Computed values

PBE predicts that LiBiZr2O6 (Pmm2) has a calculated Eg (direct) of 2.789 eV.

HSE06@PBE predicts that ordered Ga0.5Al0.5N (Pmn21, no. 31) (uniaxially strained by +1.2% along [100]) has a calculated Eg (direct) of 4.050 eV.

In experiments on unstrained Cs2O (R-3m), the smallest direct gap is 2.2 eV (powder, 4.2 K, optical absorption). HSE06@PBE predicts that Cs2O (R-3m) (+3% uniaxial strain along [1-100], other dimensions held) has a calculated Eg (direct) of 2.267 eV.

PBE0@PBE predicts that NaSr3BiO6 (R-3c, no. 167) (uniaxially strained by +2.4% along [1-100]) has a calculated Eg (direct) of 4.146 eV.

PBEsol+D3 gives InAl2N3 (P3m1, no. 156) (-3% [1-100] uniaxial strain, lateral dimensions fixed) a calculated Eg (direct) of 0.539 eV.

PBEsol gives ordered Mg0.5Cd0.25Zn0.25S (R-3m, no. 166) a calculated Eg (direct) of 1.450 eV.

When CuP2BiSe6 (P-31c) is measured, the band gap is 1.2 eV (powder, 295 K, diffuse reflectance). HSE06 gives CuP2BiSe6 (P-31c, no. 163) a calculated Eg (direct) of 1.580 eV.

PBEsol gives cubic perovskite cesium lead bromide (uniaxially strained by -3% along [110]) a calculated Eg (direct) of 1.259 eV.

Experimentally, SiO2 (P42/mnm) has an optical gap of 8.75 eV (single crystal, 290 K, optical absorption threshold). PBE0@PBE gives beta-tridymite silica (P63/mmc, no. 194) a calculated Eg (direct) of 7.977 eV.

HSE06@PBE predicts that Al3B3N5P (Cm, no. 8) has a calculated Eg (direct) of 1.769 eV.

r2SCAN predicts that WSn2 (P6222, no. 180) has a calculated Eg (direct) of 0.543 eV.

As measured, unstrained WS2 (P63/mmc) has a smallest direct gap of 1.97 eV (spectroscopic ellipsometry). GW (G0W0@PBE) gives 2H-tungsten disulfide (P63/mmc, no. 194) (under biaxial strain of -1.5% in the (0001) plane) a calculated Eg (direct) of 2.455 eV.

HSE06@PBE gives lutetium(III) telluride (Lu2Te3) (R-3c, no. 167) a calculated Eg (direct) of 2.123 eV.

HSE06@PBE gives LaLuNb2O8 (C2) a calculated Eg (direct) of 5.735 eV.

HSE03 predicts that GeSi2O6 (C2) (+1.6% uniaxial strain along [100]) has a calculated Eg (direct) of 6.527 eV.

HSE06 gives BiSbTe3 (R3m, no. 160) (under biaxial strain of -2.25% in the (0001) plane) a calculated Eg (direct) of 0.433 eV.

PBE predicts that CuCd2GaS4 (I-42m, no. 121) (under biaxial strain of -1.2% in the (100) plane) has a calculated Eg (direct) of 0.538 eV.

HSE06@PBE gives cesium selenide (Cs2Se) (P63/mmc, no. 194) (1 GPa) a calculated Eg (direct) of 2.970 eV.

Experimentally, GeO2 (rutile, P42/mnm) has a band gap of 4.68 eV. HSE06@PBE predicts that β-quartz GeO2 (P6222) has a calculated Eg (direct) of 5.252 eV.

When unstrained Te (P3121) is measured, the band gap is 0.33 eV. GW (G0W0@PBEsol) predicts that trigonal tellurium (P3121, no. 152) (under biaxial strain of -0.5% in the (0001) plane) has a calculated Eg (direct) of 0.408 eV.

GW (G0W0@PBE) gives LiO4I (I41/a, no. 88) a calculated Eg (direct) of 3.583 eV.

r2SCAN0 predicts that ordered WS1.25Se0.75 (Pm, no. 6) (Pm ordering, 25% unlike pairs) has a calculated Eg (direct) of 2.672 eV.

WC gives ordered Sc0.5Ga0.5BN2 (P-42m, no. 111) a calculated Eg (direct) of 2.486 eV.

GW (G0W0@PBE) predicts that ScGeBi3Se7 (P3m1) has a calculated Eg (direct) of 0.964 eV.

HSE06@PBE gives InAlO3 (R-3c, no. 167) (keeping the LaAlO3 lattice) a calculated Eg (direct) of 2.853 eV.

HSE06@PBE predicts that ordered InSe0.875S0.125 (P3m1, no. 156) has a calculated Eg (direct) of 0.870 eV.

PBE predicts that PbSi5N8 (R-3m, no. 166) has a calculated Eg (direct) of 1.109 eV.

HSE06@PBE predicts that ZnGeO2 (Pnma, no. 62) has a calculated Eg (direct) of 2.143 eV.

WC gives octalithium plumbate (Li8PbO6) (R-3, no. 148) a calculated Eg (direct) of 2.667 eV.

HSE03 predicts that a two-dimensional crystal of Ga3As2N (keeping the Ga3P2N lattice) has a calculated Eg (direct) of 1.718 eV.

PBEsol predicts that Y2ScAlO6 (P4/mmm, no. 123) has a calculated Eg (direct) of 2.358 eV.

r2SCAN+rVV10 predicts that Tl3VSe4 (I-43m) has a calculated Eg (direct) of 1.772 eV.